crystal  space group  functional  heat of formation [eV per atom]  expt.
Mg3P2  P42/nmc  r²SCAN+rVV10  -0.79  Mg3P2 (Ia-3): formation enthalpy -0.9631 eV/atom (298 K, relative to white phosphorus)
Ta3C2  P-3m1  DFT-r2SCAN  -0.68  -
Ga2TeSe2  I41md  r²SCANh  -0.66  -
VFeSi2  P21  DFT-r2SCAN  -0.32  -
SrRh2  Fd-3m  DFT-r2SCAN  -0.28  -
PtZn3  I4/mmm  DFT-r2SCAN  -0.44  -
Fe8Co2Si  C2/m  DFT-r2SCAN  -0.14  -
AlTaO4  Pbcn  DFT-r2SCAN  -3.21  -
Zr4CuP  P4/mcc  DFT-r2SCAN  -0.62  -
Ru2Ir  Cmcm  DFT-r2SCAN  -0.06  -
ZB InAs  -  DFT-r2SCAN  -0.39  formation enthalpy -58.6 kJ/mol (298 K)
SnS2  P21/c  r²SCAN+rVV10  -0.39  SnS2 (P-3m1): formation enthalpy -153 kJ/mol
ScAlCO  R-3m  PBE0  -1.85  -
LiTa2Se4  P-3m1  r²SCAN+rVV10  -1.07  -
Cu2NiSiO5  P1  r²SCAN+U  -1.50  -
Nd2O3  R-3c  DFT-HSE06  -3.41  Nd2O3 (A-type, P-3m1): formation enthalpy -1809 kJ/mol (298 K)
MgZnSn2Sb4  I-4  r²SCAN+rVV10  -0.13  -
half-Heusler MgPdSb  F-43m  DFT-PBEsol  -0.63  -
Pd3Sn2As  Cmc21  DFT-r2SCAN  -0.44  -
B2 ScAl  -  DFT-r2SCAN  -0.47  -
Li5CuAl2  R-3m  DFT-r2SCAN  -0.15  -
Sc2SbTe  P-6m2  DFT-r2SCAN  -1.27  -
InAl2N3  P63mc  DFT-r2SCAN  -1.00  -
gamma-Ca2SiO4  Pnma  DFT-HSE06  -3.17  formation enthalpy -539 kcal/mol (γ, single crystal, 298 K)
SrPtZn4  P-6m2  DFT-r2SCAN  -0.44  -
quartz (SiO2)  P3221  r²SCAN+rVV10  -3.06  formation enthalpy -910.94 kJ/mol (alpha quartz)
Ge5Te6  R-3  DFT-HSE06  -0.03  -
BiTe  P-3m1  rev-vdW-DF2  -0.19  formation enthalpy -0.1762 eV/atom (298 K, EMF of concentration cells)
CuIn3P2Te2  P-4m2  r²SCANh  -0.40  -
MgV2O5  Cmcm  DFT-HSE06  -2.71  -
Ru3Ir7  C2/m  DFT-r2SCAN  -0.04  -
In5As3S3  Cm  DFT-r2SCAN  -0.53  -